formula, symmetry, system, theory, remark, top optical phonon [cm⁻¹], measured
hexagonal close-packed Ag, -, -, vdW-DF, without LO-TO splitting, 155, -
MoGeO4, I-4m2, 6 GPa, GGA-PBEsol, without LO-TO splitting, 746, -
Ge7Sn, P3m1, -, SevenNet-0 (machine-learned potential), without LO-TO splitting, 202, "Ge0.875Sn0.125 (alloy, diamond cubic, biaxially strained, Fd-3m): highest zone-centre phonon = 295 cm⁻¹ (film, 125 K, Raman spectroscopy)"
cubic InAs, F-43m, +2.4% biaxial (111) strain at constant perpendicular cell length, GGA-PBEsol, without LO-TO splitting, 200, "unstrained InAs (F-43m): highest zone-centre phonon = 217 cm⁻¹ (at room temperature, by Raman scattering)"
CoPtCu2, P4mm, -, MACE-MPA-0 (machine-learned potential), without LO-TO splitting, 227, -
Ag2NiSn, Fm-3m, -, GGA-PBE, without LO-TO splitting, 149, -
TaNb3N4, Pmm2, -, MACE-MPA-0+D3(BJ) (machine-learned potential), without LO-TO splitting, 546, -
2H-WSe2, -, -, PET-OMat-S+D3(BJ) (machine-learned potential), without LO-TO splitting, 305, highest zone-centre phonon = 310 cm⁻¹ (resonant Raman scattering)
Cs2Nb2I3Br3, Amm2, "+1% biaxial strain in the (001) plane, other dimensions held", SevenNet-l3i5 (machine-learned potential), without LO-TO splitting, 267, -
HgZnS2, P63mc, -, GGA-PBE, without LO-TO splitting, 314, -
ScIr6AsP3, P-6, -, MACE-MPA-0 (machine-learned potential), without LO-TO splitting, 455, -
LuF3, P-3m1, -1.2% uniaxial strain along [0001], PBE+D3, doubtful; without LO-TO splitting, 468, "unstrained LuF3 (Pnma): highest zone-centre phonon = 528 cm⁻¹ (295 K, polarized Raman)"
cubic Li3Bi, -, +1.2% (001) biaxial strain, GGA-PBEsol, without LO-TO splitting, 323, -
MgO, P4/nmm, -, r2SCAN+rVV10, doubtful: the result may have an error that comes from the set-up or the analysis; without LO-TO splitting, 580, "MgO (rocksalt, Fm-3m): highest zone-centre phonon = 396.5 cm⁻¹ (single crystal, 295 K, infrared reflectance)"
CaZrO3, I4/mcm, -, rigid-ion Morse (force field), without LO-TO splitting, 974, -
InBNP, P3m1, -, r2SCAN+D3(BJ)-ATM, without LO-TO splitting, 922, -